Computed values

According to r²SCAN+rVV10, Sr₃Al₂As₄ [Pnnm, no. 58] has a volume per atom of 27 Å3/atom.
According to r2SCAN, Rb₂Li₂ThO₄ [C2/m, no. 12] has a volume per atom of 16 Å3/atom.
According to r²SCAN+rVV10, Cs₂KInCl₅ [Cmc2₁, no. 36] has a volume per atom of 33 Å3/atom.
According to r2SCAN, Li₆Pt₂O₇ [P1̄, no. 2] has a volume per atom of 10 Å3/atom.
According to r2SCAN, Ca₂Ir₂Zn₃In [Cm, no. 8] has a volume per atom of 20 Å3/atom.
According to r2SCAN, CrPd₁₅Sb₄ [P4/mmm, no. 123] has a volume per atom of 16 Å3/atom.
According to r2SCAN, YFe₂B₂ [P1̄, no. 2] has a volume per atom of 12 Å3/atom.
At the r2SCAN level, V5WCr6 [Cmmm] shows a volume per atom of 13 Å3/atom.
At the r²SCAN+rVV10 level, KGeBr3 [Pna21] shows a volume per atom of 32 Å3/atom.
According to r2SCAN, BaLaZnNbO₆ [P1, no. 1] has a volume per atom of 13 Å3/atom.
According to r²SCAN+rVV10, Rb2SrCeTe4 [P2/m] has a volume per atom of 40 Å3/atom.
According to r2SCAN, AmSb₃O₉ [Cmcm, no. 63] has a volume per atom of 13 Å3/atom.
According to r²SCAN+U, AgCuF₄ [C2/c, no. 15] has a volume per atom of 12 Å3/atom.
At the r2SCAN level, Ba3Au5 [Cmcm] shows a volume per atom of 30 Å3/atom.
Measurements on C6H2Br2ClF (P21/c) find a volume of 15.79 Å³/atom (173 K, diffraction). According to r²SCAN+rVV10, C₆H₂Br₂ClF [P2₁/c, no. 14] has a volume per atom of 15 Å3/atom.
According to r²SCAN+rVV10, FrCeZnTe₃ [Cmcm, no. 63] has a volume per atom of 38 Å3/atom.
According to r2SCAN, La₂InGe [Amm2, no. 38] has a volume per atom of 30 Å3/atom.
According to r²SCAN+U+rVV10, CsCu₂PtCl₈ [R3̄, no. 148] has a volume per atom of 25 Å3/atom.
According to r²SCAN+rVV10, C₁₈H₁₈Cl₂O [P1̄, no. 2] has a volume per atom of 9 Å3/atom.
At the r2SCAN level, Ti₆MnGe₂ [P6̄2m, no. 189] shows a volume per atom of 16 Å3/atom.
At the r2SCAN level, Ti₅AgZn₄ [P4/mmm, no. 123] shows a volume per atom of 16 Å3/atom.
According to r2SCAN, Zr₅CP₃ [P6₃/mcm, no. 193] has a volume per atom of 16 Å3/atom.
At the r2SCAN level, SrLaO₂Br [Cmcm, no. 63] shows a volume per atom of 23 Å3/atom.
According to r2SCAN, ZrP5 [P21/m] has a volume per atom of 18 Å3/atom.
According to r2SCAN, LaZrNi₁₀ [Pmmm, no. 47] has a volume per atom of 13 Å3/atom.
At the r2SCAN level, CaMg₇Ag₅ [Imm2, no. 44] shows a volume per atom of 21 Å3/atom.
At the r²SCAN+U level, KPu(PO₄)₂ [C2/m, no. 12] shows a volume per atom of 16 Å3/atom.
At the r2SCAN level, Rb₂W₂O₇ [Pbam, no. 55] shows a volume per atom of 15 Å3/atom.
At the r2SCAN level, YCu₂GaAl [P4/nmm, no. 129] shows a volume per atom of 17 Å3/atom.
At the r2SCAN level, Sc₁₁Zn₄Al₉ [Cmmm, no. 65] shows a volume per atom of 19 Å3/atom.
According to r²SCAN+rVV10, Sc₄PBr₅ [C2/m, no. 12] has a volume per atom of 24 Å3/atom.
At the r2SCAN level, FeRh₆Ga [C2/m, no. 12] shows a volume per atom of 14 Å3/atom.